Computed values

Cd3Hg2S3Te2 (space group I-4m2), +1.2% uniaxial strain along [001] | PBEsol | calculated band gap: 0.0 eV
Bi2LaGaO6 (space group No. 146), on the lattice of Bi2LaAlO6 | WC | calculated band gap: 2.9 eV
YTiNO2 (space group No. 24) | MN15-L | calculated band gap: 2.0 eV
hcp Ar | rMGGAC | calculated band gap: 10.4 eV; vs measured: Ar (solid, Fm-3m): band gap 14.16 eV (4.2 K, exciton absorption series limit)
NbHfPt2Se8 (space group No. 12) | rev-vdW-DF2 | calculated band gap: 0.0 eV
Zn3InAlSe6 (space group No. 146), +3% biaxial strain in the (0001) plane | B3LYP | calculated band gap: 2.4 eV
LiSeAsS (space group No. 8), +0.5% biaxial strain in the (100) plane | PBEsol | calculated band gap: 0.4 eV
MnFe3Co3Pt (space group Pmm2), +0.8% biaxial strain in the (010) plane | PBEsol | calculated band gap: 0.0 eV
Se (space group R-3), at 1.5 GPa | LDA | calculated band gap: 1.1 eV; vs measured: Se (rhombohedral (Se6 rings), R-3) at ambient pressure: band gap 1.9 eV
C4F6 (space group No. 166), +3% biaxial strain in the (0001) plane, other dimensions held | rVV10 | calculated band gap: 5.9 eV
CuGaSiTe4 (space group No. 82), on the lattice of CuInSiTe4 | HSE06 | calculated band gap: 1.8 eV
InSbTe4 (space group No. 2) | HSEsol | calculated band gap: 0.0 eV
Zr3MnAl3Si2 (space group No. 189) | PBEsol | calculated band gap: 0.0 eV
RuO2 (space group No. 12) | HSE06 | calculated band gap: 0.0 eV; vs measured: RuO2 (phase not stated): band gap 0 eV (metallic, no gap)
γ-GaSe, +0.8% uniaxial strain along [1-100] | DD-r²SCANH | calculated band gap: 2.0 eV; vs measured: unstrained GaSe (R3m): band gap 2.01 eV (295 K, photoluminescence peak)
SiMnSe4 (space group No. 12), +1% biaxial strain in the (100) plane | HSE06 | calculated band gap: 0.0 eV